We ran DFT-HSE06 on monoclinic Al2SiO5 in C2/m and found that its theoretical least direct gap is 7.28 eV. In experiments on Al2SiO5 (Pnma), the band gap is 9.1 eV (single crystal, XPS valence edge plus core-level electron energy loss onset).
We ran DFT-r2SCAN on rhombohedral PbMg2ZrO6(10-14) surface in R-3 and found that its surface energy is 1.30 J/m2.
We ran r2SCAN+U on orthorhombic Li4Fe3CrO8 in C222 and found that its density is 4.40 g/cm³ and its energy above competing phases is 15 meV/atom.
When Ba3(O2)4 in P-1 is calculated with r2SCAN+rVV10, the net moment is 0.00 μB/atom.